## 8H-SiC (space group P63mc)
HSE06 results
calculated energy gap: 2.66 eV
experimental value: band gap = 2.86 eV (8H, indirect, exciton gap)

## Ta2PdAl3 (space group #194)
PBEsol results
calculated energy gap: 0.00 eV

## Zn2GaO2N (space group #36)
DD-r2SCANH with spin-orbit coupling results
calculated energy gap: 3.30 eV

## Fe13Sn2 (space group #2)
r2SCAN results
calculated energy gap: 0.00 eV

## La2GaAlO6 (space group #148)
HSE06 results
calculated energy gap: 5.78 eV

## Ag2SiSe3 (space group #9)
HSE06 results
calculated energy gap: 2.01 eV

## ScIn2Cl5 (space group #15)
HSE06 results
calculated energy gap: 3.03 eV

## Al2Se2S (space group #44)
HSE06 results
calculated energy gap: 3.26 eV

## GaSiO3 (space group #1)
HSE06 results
calculated energy gap: 4.81 eV

## α-cristobalite GaPO4
B3LYP results
calculated energy gap: 6.70 eV
experimental value: GaPO4 (P3121): band gap = 7.1 eV

## AgZn2BO4 (space group #121)
HSE06 results
calculated energy gap: 2.13 eV

## Al3O3N (space group #166)
HSE06 results
calculated energy gap: 5.86 eV

## Cu2Ga2Te3Se (space group #5)
HSE06 results
calculated energy gap: 1.34 eV

## BeZnSn2As4 (space group #82)
r2SCAN+rVV10 results
calculated energy gap: 0.83 eV

## Cs3YF6 (space group #139)
HSE06 results
calculated energy gap: 7.31 eV

## CuHg2InSe4 (space group #8)
HSE06 results
calculated energy gap: 0.24 eV